- Pb2MoO5 (dilead molybdate) [C2/m]: r2SCAN V/N 17 Å³ per atom; vs lab value: volume 16.98 Å³/atom (diffraction)
- B2Cd2IrRe [P-3m1]: r2SCAN+rVV10 E_f -0.2 eV per atom
- ErLuCl6 [C2]: r2SCAN+rVV10 density ρ 4.02 g/cm3, energy relative to competing phases 4 meV/atom
- Hg center in Ga32In4N36: VASP (PBE) Et − Ev 0.4522 eV, h⁺ capture barrier 0.281 eV, temperature of the DLTS peak maximum 247 K, energy of the luminescence band 2.26 eV
- LaLiTe2 [I41/amd]: HSE06 calculated band gap 1.8 eV
- wakefieldite-(Nd) (neodymium vanadate), (100) facet: r2SCAN surface energy 0.6 J/m^2
- BaBeLa2O5 [I4/mcm]: r2SCAN net magnetic moment μ 0.0 μ_B/atom
- NbAs (niobium arsenide) [P-6m2]: r2SCAN+rVV10 V/N 17 Å³ per atom; vs lab value: NbAs (I41md): volume 17.39 Å³/atom (diffraction)
- 10^19.88 cm⁻³ Ga-doped germanium grown at a temperature of 800 °C: VASP (PBEsol with hybrid band edges) log10 of the hole concentration in cm⁻³ 19.88, acceptor energy level 0.00817 eV, log₁₀ of the concentration of compensating charges in cm⁻³ 12.39, decimal logarithm of the solubility in atoms per cubic centimetre 20.58, supersaturation of the dopant -0.442 eV
- B2Ni2O [I4/mmm]: PBE density ρ 4.49 g/cm3, cohesive energy of the solid 5.68 eV per atom, density of states at the Fermi energy 0.09 per eV per atom
- Ho2LuNi2 [P4/mbm]: r2SCAN density ρ 9.89 g/cm3, energy relative to competing phases 46 meV/atom, density of states at the Fermi energy 0.65 per eV per atom
- SrCdAs2O7 [P-1]: r2SCAN E_f -1.9 eV per atom
- BeNiF6 [R-3], (11-26) surface: r2SCAN+rVV10 ionisation energy I at the semilocal level 10.61 eV, electron affinity χ from a semilocal functional 8.88 eV
- Ba2Cu13Sr2 [P6/mmm]: PBE calculated band gap 0.0 eV
- ZnRh2O4 (zinc rhodium oxide) [Fd-3m]: r2SCAN net magnetic moment μ 0.0 μ_B/atom
- AuIrLa2(110) surface [Fm-3m]: r2SCAN+rVV10 vacuum work function 2.8 eV
- Mg in Al5Ga31N36: HSE06 multiphonon capture (equal parabolas, linear coupling) plus radiative capture common logarithm of the hole capture coefficient Ch -4.09 cm³/s
- germanium with boron and phosphorus concentrations of 10^19.9 and 10^16 cm⁻³ respectively, grown at 900 °C under a hydrogen partial pressure of 10^−4 bar and post-annealed at 600 °C: VASP (PBEsol with hybrid band edges) (remark: in holes, at the solubility limit) base-10 logarithm of the doping limit per cm³ 18.73
- PdScSi [Pnma]: r2SCAN E_f -1.0 eV per atom
- (111)-oriented silicon with 66.7% F and 33.3% Cl surface coverage at +1.2% strain: VASP (PBE) (remark: counted from the hydrogen-terminated face) surface stress change -0.265 N/m
- LaTe [Pm-3m]: PBE density ρ 7.23 g/cm3, energy relative to competing phases 126 meV/atom, cohesive energy of the solid 4.79 eV per atom, density of states at the Fermi energy 0.72 per eV per atom; vs lab value: LaTe (cubic, Fm-3m): density 6.68 g/cm³ (theoretical density)
- SrTa2O6 (strontium metatantalate) [P4/mmm]: r2SCAN E_f -3.3 eV per atom
- BMnW [Pnma]: r2SCAN E_f -0.4 eV per atom
- GeNa2S3 [C2/m]: r2SCAN density ρ 3.05 g/cm3, cohesive energy of the solid 3.33 eV per atom; vs lab value: GeNa2S3 (monoclinic, P21/c): density 2.6 g/cm³ (calculated from lattice parameters, X-ray)
- AuRhZn2 [P4/mmm]: r2SCAN net magnetic moment μ 0.0 μ_B/atom
- AcIr [Pm-3m], (211) surface: PBE surface energy 0.8 J/m^2
- P2Th [Pnma]: r2SCAN+rVV10 E_f -1.2 eV per atom
- P13Se11Zr12 [Pmm2]: r2SCAN E_f -1.3 eV per atom
- As2Cu4Sr(10-17) surface [R-3m]: PBE surface energy 0.7 J/m^2
- Ge4Mo3Si2 [I4/mmm]: r2SCAN E_f -0.2 eV per atom
- B2CdO6Pb [R-3]: HSE06+D3 net magnetic moment μ 0.0 μ_B/atom
- CsCl-type BeCo: PBE density ρ 6.47 g/cm3, cohesive energy of the solid 4.67 eV per atom, density of states at the Fermi energy 0.91 per eV per atom; vs lab value: density 6.307 g/cm³ (X-ray density)